First-principles data

Task: estimate the PET-OMat-S (machine-learned potential) result for CaLaGa4 [Imm2] (remark: doubtful: it relaxed to a cell whose proportions differ from the given one's by over 8%).
Answer: V/N 22.5 Å³/atom

Experimentally, TiO2 (anatase, I41/amd) has a smallest direct gap of 3.5 eV.
Q: What does GFN1-xTB (tight binding) give for ramsdellite titanium dioxide [Pnma]?
A: The theoretical minimum direct band gap is 2.032 eV.

Q: What does evGW0@r2SCAN give for RbScGeCl6 [P312] ((10-10) plane strained biaxially by -2.25%, remaining dimensions unchanged)?
A: The theoretical electronic band gap is 6.31 eV.

Q: What does r²SCAN give for LaNi3Cu2 [P6/mmm] (under biaxial strain of -2.4% in the (0001) plane)?
A: The ε⊥ (normal to the (0001) plane) is 1.667 %.

Task: estimate the PBEsol result for Y6Ge3Se2S [C2/m].
Answer: formation enthalpy -1.49 eV atom⁻¹

Task: estimate the WC+SOC result for δ′-niobium nitride [P63/mmc] (-0.75% strain applied along the [1-100] axis).
Answer: density of states N(E) averaged over approximately EF ± 0.2 eV 0.208 states/eV per atom and mean Fermi speed 4.406 10⁵ m/s

Task: estimate the PBEsol result for TaNb2V2Mo [Cmmm] (remark: without LO-TO splitting).
Answer: top zone-centre optical mode 222 cm-1

Task: estimate the HSE06 result for RbNa2F3 [Immm].
Answer: theoretical electronic band gap 7.73 eV

Task: estimate the WC result for C49 TiSi2 [Cmcm] (+2% biaxial strain in the (100) plane).
Answer: density of states N(E) averaged over approximately EF ± 0.2 eV 0.272 states/eV per atom

Task: estimate the MS0 result for H4PbNCl3 [R3].
Answer: theoretical electronic band gap 2.97 eV

Task: estimate the vdW-DF2 result for InVO4 (indium vanadate) [F-43m].
Answer: theoretical electronic band gap 3.05 eV

Experiment gives BaSi2 (P-3m1) at ambient pressure a volume of 25.20 Å³/atom (diffraction).
Task: estimate the LDA result for EuGe2-type barium disilicide (pressurized to 2 GPa).
Answer: V/N 23.2 Å³/atom

Task: estimate the r²SCAN result for CoGaSn [F-43m].
Answer: formation enthalpy -0.02 eV atom⁻¹

Task: estimate the LDA result for ZrNi2Si2 [I4/mmm] (under biaxial strain of +1.2% in the (001) plane).
Answer: density of states N(E) averaged over approximately EF ± 0.2 eV 0.530 states/eV per atom, strain energy Es 2.925 meV/atom and average in-plane normal stress (+ tensile, − compressive) 2.846 GPa

Task: estimate the PBEsol result for Ga2Te5 (digallium pentatelluride) [I4/m] (+2.4% strain applied along the [001] axis) (remark: doubtful).
Answer: mean electronic dielectric constant ε∞ 17.01 and mean long-wavelength refractive index 4.125

Q: What does PBE0 give for Ba2H3Br [P-3m1] ([11-20], [1-100] shear strain component = +4.5%)?
A: The theoretical electronic band gap is 3.79 eV.

Task: estimate the Stillinger-Weber (force field) result for Cd4SeS2Te [Pm].
Answer: bulk modulus 54 GPa

Task: estimate the rVV10 result for Pb2Se3 [R-3m] (remark: without LO-TO splitting).
Answer: top zone-centre optical mode 139 cm-1

Task: estimate the B3LYP result for SnSi4C [Cm].
Answer: theoretical electronic band gap 0.86 eV

Q: What does optPBE-vdW give for TaNbPd [P4/nmm]?
A: The density of states N(E) averaged over approximately EF ± 0.4 eV is 0.788 states/eV per atom.

Q: What does SevenNet-0 (machine-learned potential) give for Na2AcLuSe4 [P2/m]?
A: The G_VRH is 18.79 GPa, the Young's modulus (Voigt–Reuss–Hill average) is 47.95 GPa, the ν_VRH is 0.276, the longitudinal sound velocity vl (polycrystalline) is 3.285 km s⁻¹, the vt (polycrystal) is 1.827 km s⁻¹ and the Debye temperature derived from elastic moduli is 199.1 K.

Q: What does PET-OMat-S (machine-learned potential) give for Ti2N (dititanium nitride) [R-3m] (pressurized to 8 GPa) (remark: without LO-TO splitting)?
A: The top zone-centre optical mode is 636 cm-1.

Task: estimate the r2SCAN+rVV10 result for MgCu2SiSe4 [I-42m].
Answer: theoretical electronic band gap 1.26 eV

Task: estimate the rev-vdW-DF2 result for 1T-ZrS2 [P-3m1].
Answer: V/N 22.4 Å³/atom

Q: What does HSE06 give for Rh2In2Sn [P-3m1] (under biaxial strain of +1.5% in the (0001) plane) (remark: without LO-TO splitting)?
A: The top zone-centre optical mode is 198 cm-1.

Task: estimate the r²SCAN result for Li3Sr3P2Sb [P-62m].
Answer: reciprocal of the direction-averaged inverse hole effective mass 0.309 m0

Task: estimate the SevenNet-0 (machine-learned potential) result for InAl3P2Sb2 [Cm] (+0.75% shear strain between [010] and [001]) (remark: without LO-TO splitting).
Answer: top zone-centre optical mode 366 cm-1

Q: What does PBEsol give for Ni2CuAl [I-4m2] (remark: without LO-TO splitting)?
A: The top zone-centre optical mode is 332 cm-1.

Q: What does PBEsol give for Ba2ZrNbO6 [Fm-3m] (pressurized to 2 GPa)?
A: The bulk resistivity at room temperature is 14.1 micro-ohm cm.

Q: What does PBEsol give for CdSe [P42/mnm] (+2.4% shear strain between [110] and [001]) (remark: without LO-TO splitting)?
A: The top zone-centre optical mode is 195 cm-1.

Q: What does SOGGA11 give for BaCaCuGa [R3m]?
A: The V/N is 38.0 Å³/atom.

Task: estimate the HSE06 result for Y2Co3Ge [R-3m].
Answer: Debye temperature derived from elastic moduli 333.6 K